First-principles data

Within r2SCAN+rVV10, ruthenium diboride (RuB2) (Pmmn) is found to have an atomic volume of 8.9 Å^3/atom. In experiments on RuB2 (Pmmn), the volume is 8.97 Å³/atom (diffraction).
Within GGA-PBEsol, Zr3Hg (Pm-3m) is found to have an atomic volume of 21.0 Å^3/atom. Experiment gives Zr3Hg (Pm-3n) a volume of 21.48 Å³/atom (diffraction).
Mn5Fe13Ga7Ge3 (Pmm2) was studied in r²SCAN, where its atomic volume equals 12.8 Å^3/atom.
Ba3Mo2O9 (P63/mmc) was studied in r²SCAN, where its atomic volume equals 14.7 Å^3/atom.
layered alpha-lithium metaaluminate was studied in r²SCAN, where its atomic volume equals 8.0 Å^3/atom. In experiments on LiAlO2 (P41212), the volume is 10.43 Å³/atom (345 K, diffraction).
Within r2SCAN+rVV10, BN (P63/mmc) is found to have an atomic volume of 9.5 Å^3/atom. When it is measured, the volume is 9.04 Å³/atom (diffraction).
CaYGe3 (Cmcm) was studied in r²SCAN, where its atomic volume equals 22.6 Å^3/atom.
Within r²SCAN, PaB2P2N7 (Pmn21) is found to have an atomic volume of 9.2 Å^3/atom.
Within r2SCAN+rVV10, ThCu2Sn2 (P4/nmm) is found to have an atomic volume of 20.5 Å^3/atom.
BaAuAs (Cmcm) was studied in r2SCAN+rVV10, where its atomic volume equals 28.8 Å^3/atom.
NdRu2P2 (I4/mmm) was studied in r²SCAN, where its atomic volume equals 16.6 Å^3/atom.
Within r2SCAN+rVV10, NdMgSnSb (P4/nmm) is found to have an atomic volume of 26.5 Å^3/atom.